Calculated properties

| Compound | Space group | Case | measured | Functional | Remark | Calculated VBM–CBM gap [eV] |
|---|---|---|---|---|---|---|
| FeB-type zirconium monosilicide | - | - | band gap 0 eV (B27, metallic, no gap) | LDA | - | 0.00 |
| SrZn2Sb2 | P-3m1 | - | band gap 0.27 eV (polycrystal, thermal gap from the Seebeck maximum) | LAK | doubtful: so small a gap may close between the k-points | 0.09 |
| hexagonal lanthanum(III) oxide | - | +2.4% (0001) biaxial strain, out-of-plane dimension fixed | unstrained La2O3 (P-3m1): band gap 6.0 eV (approximate) | PBE | - | 3.67 |
| Li₈Te₃O | Pm3̄m | - | - | HSE06@PBE | - | 2.23 |
| RbO3Br | R3m | -1% biaxial strain in the (0001) plane | - | PBEsol | - | 3.65 |
| YPd2Si2 | I4/mmm | - | band gap 0 eV (a metal, no gap) | PBEsol | - | 0.00 |
| LaAl2Ge2 | P-3m1 | +2% uniaxial strain along [0001] | unstrained LaAl2Ge2 (P-3m1): band gap 0 eV (a metal, no gap) | AM05 | - | 0.00 |
| rock-salt CaSe | Fm-3m | +1.2% biaxial strain in the (001) plane | unstrained CaSe (NaCl structure, Fm-3m): band gap 3.85 eV (2 K, indirect, X-Gamma) | GW (G0W0@PBE) | - | 3.63 |
| marcasite-type ruthenium diantimonide | Pnnm | - | band gap 0.3 eV (powder, 300 K, thermal activation of conductivity) | PBE | - | 0.00 |
| beta-cristobalite silicon(IV) oxide | I4̄2d | under uniaxial strain of +1% in the [001] direction | unstrained SiO2 (phase not stated): band gap 9.0 eV (indirect) | PBEsol | - | 5.76 |
| zinc blende boron monophosphide | - | uniaxial strain ∥ [111]: +2.4%, transverse dimensions constant | unstrained BP (adamantine, F-43m): band gap 2.0 eV (300 K) | PBE0 | - | 2.77 |
| intermetallic ZrAg | P4/nmm | in the TiAg lattice | - | r²SCAN | - | 0.00 |
| tetragonal BaNi2As2 | I4/mmm | - | band gap 0 eV (metallic, no gap) | PBE | - | 0.00 |
| wurtzite GaN | P63mc | at 12 GPa | GaN (hexagonal, P63mc) at ambient pressure: band gap 3.5 eV (0 K) | GW (G0W0@PBE) | - | 3.56 |
| zinc-blende GaSb | F-43m | - | band gap 0.81 eV (zincblende, 4 K) | PBEsol | doubtful: the gap is so narrow that the bands may be crossed or inverted | 0.02 |
| YTiGe | P4/nmm | - | - | PBEsol | - | 0.00 |